First-principles data

BaCuGa (P-6m2) by r2SCAN meta-GGA => basal-plane ρλ 15.68 10⁻¹⁶ Ω m², c-axis resistivity scaling figure of merit (ρ<sub>0λ</sub>) 10.38 10⁻¹⁶ Ω m²
ordered Cd<sub>0.625</sub>Hg<sub>0.125</sub>Zn<sub>0.25</sub>S (P3m1) by HSE06 hybrid DFT => theoretical direct band gap 1.728 eV
SrS<sub>2</sub> (C2/c) by DFT (PBEsol) (remark: doubtful) => total (electronic + ionic) dielectric constant 10.4
Pb2Be4S3Se3 (P3m1), on the lattice of Hg2Be4S3Se3 by PET-MAD-S 1.6 (machine-learned potential) => lowest q = 0 optical phonon frequency ν<sub>opt</sub> (minus sign if imaginary) -55.73 cm-1
Pd<sub>3</sub>In (Pm-3m) by SG4 => atomic volume 15.6 A^3/atom
GeSiC (Imm2), +3% uniaxial strain along [100], other dimensions held by vdW-DF3-opt2 => electronic density of states near the Fermi level (within about 0.2 eV) 0.040 states/eV per atom, energy relative to the unstrained structure 9.925 meV per atom, uniaxial normal stress (compression negative) 7.413 GPa
La2PtPdP2 (P-6m2), -1% biaxial strain in the (0001) plane by r2SCAN meta-GGA => atomic volume 20.9 A^3/atom
B2 TiCo (Pm-3m), +3% biaxial strain in the (110) plane, other dimensions held by MEAM (force field) => lowest q = 0 optical phonon frequency ν<sub>opt</sub> (minus sign if imaginary) 281.9 cm-1
BeZnS<sub>2</sub> (P-4m2) by PET-OMat-S (machine-learned potential) => atomic volume 17.2 A^3/atom
Ga2AlAs3 (I-4m2) by WC => theoretical band gap 0.77 eV
CdZn<sub>2</sub>Te<sub>3</sub> (Cc), +1.5% biaxial strain in the (001) plane by bond-order (force field) => atomic volume 30.0 A^3/atom
Ca<sub>2</sub>SnSe<sub>2</sub>S (Imm2) by HSE06 hybrid DFT => theoretical direct band gap 1.815 eV
B<sub>7</sub>P<sub>2</sub>As<sub>3</sub>Sb<sub>2</sub> (R3m), +1.2% biaxial strain in the (11-20) plane by DFT (PBEsol) => lowest q = 0 optical phonon frequency ν<sub>opt</sub> (minus sign if imaginary) 63.24 cm-1
Sc2GaAl3 (Pmm2) by MACE-MPA-0 (machine-learned potential) => atomic volume 18.2 A^3/atom
marcasite-type FeSe<sub>2</sub>, at 4 GPa by DFT (PBEsol) => Voigt–Reuss–Hill shear modulus 109.3 GPa, Young's modulus E in the Hill approximation 266.4 GPa, Poisson's ratio (Voigt–Reuss–Hill average) 0.219, v<sub>L</sub> (polycrystal) 6.306 km/s, shear sound speed (polycrystalline) 3.782 km/s
zinc-blende HgSe (F-43m), -1% uniaxial strain along [111] by DFT-LDA => atomic volume 28.0 A^3/atom; vs expt.: unstrained HgSe (F-43m): volume = 27.98 Å³/atom (diffraction)
AlB<sub>3</sub>N<sub>4</sub> (P-43m), -1.5% uniaxial strain along [111] by r2SCAN meta-GGA => lowest q = 0 optical phonon frequency ν<sub>opt</sub> (minus sign if imaginary) 471.4 cm-1, Tr(κ<sub>L</sub>)/3 at 300 K 142.5 W/m·K, lattice thermal conductivity perpendicular to the c axis at 300 K 137.1 W/m·K, lattice thermal conductivity parallel to c (300 K) 153.3 W/m·K, direction-averaged lattice contribution to the thermal conductivity at 300 K with every element isotopically pure 150.9 W/m·K
Co<sub>2</sub>PdPt<sub>5</sub> (I4/mmm) by PET-OMat-S (machine-learned potential) => Debye temperature derived from elastic moduli 292.9 K
tetragonal ZrH<sub>2</sub> by DFT (PBEsol) => electronic density of states near the Fermi level (within about 0.4 eV) 0.222 states/eV per atom
SrAlGaS<sub>2</sub>Se<sub>2</sub> (Ama2) by DFT (PBEsol) => v<sub>L</sub> (polycrystal) 4.122 km/s, shear sound speed (polycrystalline) 2.393 km/s, Debye temperature derived from elastic moduli 272.2 K
HfZr2SiO8 (I-42m) by SevenNet-0 (machine-learned potential) => bulk modulus K 213 GPa
ordered Cs<sub>0.5</sub>K<sub>0.5</sub>BeBr<sub>3</sub> (Cm), +1.5% biaxial strain in the (100) plane, other dimensions held by MN12-SX => theoretical direct band gap 4.812 eV
Zr<sub>5</sub>MoN<sub>6</sub> (P-3m1) by PET-OMAD-S (machine-learned potential) => elastic stiffness constant C<sub>44</sub> 177.1 GPa, Poisson's ratio (Voigt–Reuss–Hill average) 0.311, v<sub>L</sub> (polycrystal) 7.228 km/s, shear sound speed (polycrystalline) 3.783 km/s, Debye temperature derived from elastic moduli 559.4 K
Pd<sub>3</sub>PtSi<sub>8</sub> (Pm-3m) by SevenNet-0 (machine-learned potential) => atomic volume 16.5 A^3/atom